DFT results

Formula  Space group  Case  measured  Functional  Remark  Result
Mg3Pt4Ga  P4/mmm  -  -  DFT-PBEsol  -  volume 15.2 Å³/atom
NpAsTe  P4/nmm  -  -  OFR2  -  volume 24.5 Å³/atom
Sc2ZrCo3  P4/mmm  -  -  DFT-r2SCAN  -  largest spin moment on one atom 1.227 μB
AgAuS  P1  P1 atomic arrangement with 62% mixed pairs  -  rev-vdW-DF2  -  formation energy -0.06 eV/atom
xenon tetrafluoride  I4/m  -  -  DD-r2SCANH  -  calculated band gap 7.90 eV
2H-gallium arsenide  -  (11-20) plane strained biaxially by -1.5%  unstrained GaAs (F-43m): volume 22.59 Å³/atom (diffraction)  DFT (LDA)  -  volume 22.0 Å³/atom
BaSrTi2Sn4O12  I4mm  (001) plane strained biaxially by -2%  -  GW (G0W0@HSE06)  -  calculated smallest direct gap 3.703 eV
NaMnPO5  P-1  -  -  DFT-PBEsol  -  calculated band gap 0.72 eV
EuAgGa3  I4mm  -  -  PET-OMat-S (machine-learned potential)  not the ground state  volume 21.3 Å³/atom
C52H46S4  P-1  -  -  r2SCAN+D3(BJ)  -  formation energy -0.02 eV/atom
Cu2CdPbS3Te  Cm  -  -  HISS  doubtful  calculated band gap 0.64 eV
hafnon (hafnium silicate)  -  -1% uniaxial deformation along [001]  unstrained HfSiO4 (amorphous): band gap 6.0 eV  DFT-PBEsol  -  calculated band gap 5.30 eV
Hf2O  P-3m1  -  -  DFT-PBEsol  doubtful: two programs disagree under PBEsol  volume 14.9 Å³/atom
ordered GaP0.75As0.25  I-42m  -  -  DFT-PBEsol  -  onset of strong absorption (10 per μm) 2.323 eV; reflectance at 589 nm 38.13 %; refractive index at 589 nm 4.219; extinction coefficient at 589 nm 0.198; refractive index at 193 nm 1.177; extinction coefficient at 193 nm 2.783
Fe3Al  I4/mmm  spins ferromagnetic  Fe3Al (Fm-3m): saturation moment per atom 1.3 μB  DFT-r2SCAN  -  magnetic moment 1.74 μB/atom
magnesium hexafluorozirconate  P4/mmm  (001) plane strained biaxially by +1.6%  -  OFR2  -  volume 17.0 Å³/atom